crystal  symmetry  method  result  experiment
Cu3NbSe3S  R3m  PBE+D3(BJ)-ATM  electron effective mass 1.11 mₑ  -
Ti-Ga compound Ti₂Ga  P6₃/mmc  MACE-MPA-0 (machine-learned potential)  formation enthalpy -0.42 eV atom⁻¹  formation enthalpy -117 kJ/mol (powder, 298 K, direct synthesis calorimetry)